Calculated properties

L12 TiIr3 (Pm-3m), under an applied pressure of 10 GPa
functional: vdW-DF2
remark: without LO-TO splitting
highest-frequency Γ mode without LO–TO splitting: 178 cm^-1

BaMgRh2N2 (P4/mmm), lattice parameters set to CaMgRh2N2 values
functional: HSE12s
electronic density of states near the Fermi level (within about 0.2 eV): 0.385 states/eV per atom

triclinic CuWO4
functional: DFT (PBEsol)
remark: not the ground state
mean atomic volume: 11 Å³/atom
expt.: volume 11.10 Å³/atom (diffraction)

P2Se5 (Fdd2)
functional: PET-OMat-S+D3(BJ) (machine-learned potential)
remark: without LO-TO splitting
highest-frequency Γ mode without LO–TO splitting: 405 cm^-1

BaVN3 (Cmcm), under an applied pressure of 4 GPa
functional: r²SCAN+SOC
mean atomic volume: 15 Å³/atom

La4Cu3Ge (Pmm2), (001) in-plane biaxial strain of +2.4%, no out-of-plane cell relaxation
functional: DFT (PBEsol)
remark: without LO-TO splitting
highest-frequency Γ mode without LO–TO splitting: 159 cm^-1

Mg3HgS4 (Cmmm), +1.8% [100]/[010] shear strain
functional: optB86b-vdW
computed smallest direct gap: 0.213 eV

Ag2CdSiSe4 (Pmn21)
functional: MS-PBEl
m_h* (harmonic average over directions): 0.763 m₀

Zr2GaS4 (P2/m)
functional: DFT (r2SCAN)
electronic density of states near the Fermi level (within about 0.2 eV): 0.343 states/eV per atom

ZnYGaSe2STe (P1)
functional: DFT (PBEsol)
density ρ: 4.944 g cm⁻³
average nearest-neighbour interatomic distance: 2.418 Å
a: 6.035 Å
b-axis length: 6.249 Å
c-axis lattice parameter: 6.301 Å
average distance from the Y site to its 4 nearest neighbors: 2.837 Å

NiPdAu2Sb8 (I4/mmm)
functional: BEEF-vdW
computed band gap E_g: 0.0 eV

LuH2I (R-3m)
functional: rVV10
lowest zone-center optical phonon frequency (negative if imaginary): 36.60 cm^-1

BaCuAs (P-6m2)
functional: hybrid DFT (HSE06)
mean atomic volume: 25 Å³/atom

CuAg2In (I4/mmm)
functional: DFT (r2SCAN)
mean atomic volume: 17 Å³/atom

K2ThCu2S4 (C2/m), at 4.5 GPa
functional: DFT (PBEsol)
remark: without LO-TO splitting
highest-frequency Γ mode without LO–TO splitting: 330 cm^-1

Li2MgZnAs2 (P-4m2), 1:1 superlattice
functional: DFT (PBEsol)
bulk modulus: 54 GPa